Al3GaZn2O8 in R-3m, +2.4% biaxial strain parallel to (0001) / GGA-PBEsol (remark: without LO-TO splitting) / top optical phonon: 702 cm-1
Sc2GeSe in P63/mmc / GGA-PBEsol (remark: without LO-TO splitting) / top optical phonon: 294 cm-1
BaSbAsO6 in P312, at 16 GPa / r²SCAN (remark: without LO-TO splitting) / top optical phonon: 772 cm-1
PtSrTeO6 in P312 / GGA-PBEsol (remark: without LO-TO splitting) / top optical phonon: 657 cm-1
CsNa2CeCl6 in R3 / MACE-MPA-0 (machine-learned potential) (remark: without LO-TO splitting) / top optical phonon: 228 cm-1
AgZn2AlTe4 in I-42m / HISS (remark: without LO-TO splitting) / top optical phonon: 324 cm-1
β-ZrSi in Cmcm, +2.4% uniaxial strain parallel to [010] / HISS (remark: without LO-TO splitting) / top optical phonon: 409 cm-1
Pt5Mo in Cmmm / GGA-PBEsol (remark: without LO-TO splitting) / top optical phonon: 202 cm-1
Pb3Sn2S3Se2 in R-3m / PET-MAD-S 1.6 (machine-learned potential) (remark: without LO-TO splitting) / top optical phonon: 247 cm-1
Ti3Ga in Pm-3n / r²SCAN (remark: without LO-TO splitting) / top optical phonon: 347 cm-1
AlMn3V2 in Cmmm, uniaxial strain ∥ [100]: +1.6%, transverse dimensions constant / r²SCAN (remark: doubtful; without LO-TO splitting) / top optical phonon: 344 cm-1
TaZr2MoP4 in Pmm2 / PET-OMat-S (machine-learned potential) (remark: without LO-TO splitting) / top optical phonon: 379 cm-1
Co4AlIn2Ge in Pmmm, +4.5% biaxial strain in the (001) plane, other dimensions held / GGA-PBEsol (remark: without LO-TO splitting) / top optical phonon: 248 cm-1
Sr3La2O6 in I4/mmm / r²SCAN (remark: without LO-TO splitting) / top optical phonon: 592 cm-1
LuZrSbO6 in P312 / GGA-PBEsol (remark: without LO-TO splitting) / top optical phonon: 651 cm-1
AlMnF5 in Immm, +0.8% biaxial strain parallel to (100) / HSE (remark: without LO-TO splitting) / top optical phonon: 670 cm-1
GaNi2Ti3 in P4/mmm / PET-OMat-S (machine-learned potential) (remark: without LO-TO splitting) / top optical phonon: 264 cm-1
Ga4PAs2Sb in R3m / PET-OMAD-S (machine-learned potential) (remark: without LO-TO splitting) / top optical phonon: 347 cm-1
Pb2Zn2Se3Te in R3m, on the lattice of Cd2Zn2Se3Te / r²SCAN (remark: without LO-TO splitting) / top optical phonon: 258 cm-1
Al4N3As in P3m1, at 3 GPa / r²SCAN (remark: without LO-TO splitting) / top optical phonon: 840 cm-1
La3GaO in Pm-3m / PET-OMAD-S (machine-learned potential) (remark: without LO-TO splitting) / top optical phonon: 322 cm-1
Na2S5 in C2/m / r²SCAN (remark: without LO-TO splitting) / top optical phonon: 491 cm-1; vs experimental value: Na2S5 (Pnma): highest zone-centre phonon 488 cm⁻¹ (powder, Raman)
Mg2CuAs2O8 in P-1 / GGA-PBEsol (remark: without LO-TO splitting) / top optical phonon: 866 cm-1
AgAuCl6 in P312, sheared by +3.38% between the [0001] and [1-100] axes / GGA-PBEsol (remark: without LO-TO splitting) / top optical phonon: 302 cm-1
Pb4GeSn3 in Amm2, under biaxial strain of -2.4% in the (010) plane, other dimensions fixed / r²SCAN (remark: without LO-TO splitting) / top optical phonon: 202 cm-1
AgNiY2 in Amm2, sheared by +2.25% between the [001] and [100] axes / GGA-PBEsol (remark: without LO-TO splitting) / top optical phonon: 188 cm-1
PbBaTe2 in R3m / r²SCAN (remark: without LO-TO splitting) / top optical phonon: 109 cm-1
Mg2CaSe3 in Immm / SG4 (remark: without LO-TO splitting) / top optical phonon: 250 cm-1
ZrOSe in P4/nmm / r²SCAN (remark: without LO-TO splitting) / top optical phonon: 533 cm-1
Ni2Ti in Fd-3m, -1.6% uniaxial strain parallel to [001] / EAM (force field) (remark: without LO-TO splitting) / top optical phonon: 408 cm-1
Ga2BeSiN4 in I-42m / r²SCAN (remark: without LO-TO splitting) / top optical phonon: 805 cm-1
ZnBa2SeO6 in Fm-3m / GGA-PBEsol (remark: without LO-TO splitting) / top optical phonon: 621 cm-1